NaCl-type NaH, +1% equibiaxial strain in (001) by DFT (PBE) -> mean atomic volume 14.4 Å^3/atom; vs experimental value: unstrained NaH (Fm-3m): volume 14.53 Å³/atom (diffraction)
Zr2Nb2Si3Ge (No. 6) by DFT (PBE) -> mean atomic volume 16.9 Å^3/atom
Nb2S3Se (No. 164), P-3m1 chemical order, 5% hetero-pairs by PBE+D3(BJ) -> mean atomic volume 19.4 Å^3/atom
AlPS4 (No. 23) by r²SCAN+D3(BJ) -> mean atomic volume 24.1 Å^3/atom; vs experimental value: AlPS4 (P222): volume 23.99 Å³/atom (diffraction)
BSbO4 (No. 152) by MACE-MPA-0 (machine-learned potential) -> mean atomic volume 12.2 Å^3/atom
β-Ag2Te (P21/c) by DFT (PBEsol) -> mean atomic volume 21.8 Å^3/atom; vs experimental value: volume 22.56 Å³/atom (297 K, diffraction)
scandium aluminum nitride Sc4AlN5 (No. 166) by DFT (PBE) -> mean atomic volume 10.9 Å^3/atom
indium scandium aluminum nitride In3ScAl2N6 (No. 8) by DFT (PBE) -> mean atomic volume 13.9 Å^3/atom
PbCdTe2 (R-3m) by PET-OMat-S (machine-learned potential) -> mean atomic volume 32.0 Å^3/atom
tantalum tungsten nitride TaW3N4 (No. 38) by DFT (PBE) -> mean atomic volume 10.5 Å^3/atom
MoSTe (No. 156) by PBE+D3(BJ) -> mean atomic volume 20.5 Å^3/atom
niobium tungsten molybdenum selenide Nb2WMoSe8 (No. 25), uniaxial strain ∥ [001]: -0.75% by PBE+D3(BJ) -> mean atomic volume 20.3 Å^3/atom
hafnium zirconium oxide HfZrO4 (No. 14) by rev-vdW-DF2 -> mean atomic volume 12.6 Å^3/atom
scandium thallium selenide ScTlSe2 (No. 166), uniaxial strain ∥ [0001]: -2.4% by PET-OMat-S (machine-learned potential) -> mean atomic volume 26.3 Å^3/atom
SiGe (P-6m2), -0.8% biaxial strain in the (0001) plane by GFN1-xTB (tight binding) -> mean atomic volume 22.9 Å^3/atom
indium gallium aluminum antimonide InGaAl2Sb4 (No. 115) by DFT (r2SCAN) -> mean atomic volume 30.7 Å^3/atom
Ge3C (No. 115) by revPBE -> mean atomic volume 18.3 Å^3/atom
Fe2SnSi (P-6m2) by DFT (PBEsol) -> mean atomic volume 14.9 Å^3/atom
titanium tantalum niobium nitride TiTaNb5N7 (No. 107), at p = 4 GPa by PW91 -> mean atomic volume 10.6 Å^3/atom
palladium silicide Pd2Si (No. 225) by DFT (PBEsol) -> mean atomic volume 15.1 Å^3/atom; vs experimental value: Pd2Si (P-62m): volume 13.94 Å³/atom (diffraction)
Ta5WN6 (Cm) by DFT (PBEsol) -> mean atomic volume 11.1 Å^3/atom
HfZrTiTe6 (P3m1), -1.5% biaxial strain in the (0001) plane by PBE+D3(BJ) -> mean atomic volume 26.7 Å^3/atom
MgHg7S6Se2 (P3m1) by DFT (PBEsol) -> mean atomic volume 26.0 Å^3/atom
cadmium mercury sulfide Cd4HgS5 (No. 156), uniaxial strain ∥ [0001]: +1.6% by DFT (PBEsol) -> mean atomic volume 25.1 Å^3/atom
indium gallium phosphide In3GaP4 (No. 215) by DFT (PBEsol) -> mean atomic volume 24.0 Å^3/atom
cadmium zinc sulfide Cd2ZnS3 (No. 119) by Stillinger-Weber (force field) -> mean atomic volume 23.0 Å^3/atom
zeta-Nb2O5 by DFT (PBEsol) -> mean atomic volume 12.0 Å^3/atom; vs experimental value: volume 11.91 Å³/atom (diffraction)
chalcopyrite AgGaSe2 (No. 122) by MACE-MPA-0 (machine-learned potential) -> mean atomic volume 25.8 Å^3/atom; vs experimental value: volume 24.26 Å³/atom (diffraction)
Ta (No. 229) by MS2 -> mean atomic volume 17.6 Å^3/atom; vs experimental value: volume 18.06 Å³/atom (diffraction)
Ni2GeSi (No. 26), +1% equibiaxial strain in (010) by PET-MAD-S 1.6 (machine-learned potential) -> mean atomic volume 12.7 Å^3/atom
YbMg2Bi2 intermetallic (No. 164), -2.4% equibiaxial strain in (0001) by DFT (PBE) -> mean atomic volume 29.1 Å^3/atom; vs experimental value: unstrained YbMg2Bi2 (P-3m1): volume 29.57 Å³/atom (173 K, diffraction)
tantalum titanium vanadium carbide Ta3Ti2V2C7 (No. 166), -0.75% equibiaxial strain in (11-20) by PET-MAD-S 1.6 (machine-learned potential) -> mean atomic volume 10.1 Å^3/atom